Computed values

La4SiSbN (space group Cmcm) | r2SCAN+rVV10 | V/N 28.4 Å³/atom
manaksite (KNaMnSi4O10) | r2SCAN+U | V/N 13.9 Å³/atom [experiment: volume = 13.92 Å³/atom (diffraction)]
Li3ScRh2O6 (space group C2/m) | r2SCAN meta-GGA | V/N 9.5 Å³/atom
rhombohedral Mn4Co8Ga3As (space group R-3m, rhombohedral) | r2SCAN meta-GGA | V/N 11.5 Å³/atom
orthorhombic Ti3MoZn2 (space group Cmmm, orthorhombic) | r2SCAN meta-GGA | V/N 15.5 Å³/atom
monoclinic LiCa2YSe4 (space group P2/m, monoclinic) | r2SCAN meta-GGA | V/N 24.7 Å³/atom
cubic Cs2LiCmCl6 (space group Fm-3m, cubic) | r2SCAN+rVV10 | V/N 28.9 Å³/atom
Li4Sm3HoSe8 (space group R-3m) | r2SCAN meta-GGA | V/N 23.9 Å³/atom